Calculated properties

YLi5F8 (I-4m2) was studied in DFT (PBEsol), where its static dielectric constant κ equals 16.9.

Within DFT (PBEsol), MgGa2Te3Se (P1) is found to have a static dielectric constant κ of 11.6.

Experiment gives unstrained YVO4 (I41/amd) a static permittivity of 11.03 (polycrystal, microwave TE01δ resonator). scheelite-type YVO4 (I41/a) (+2% uniaxial strain along [001], other dimensions held) was studied in DFT (PBEsol), where its static dielectric constant κ equals 17.1.

Within r2SCAN meta-GGA, Mg2SnGeN4 (Pmn21) (-1.5% uniaxial strain along [100], other dimensions held) is found to have a static dielectric constant κ of 9.0.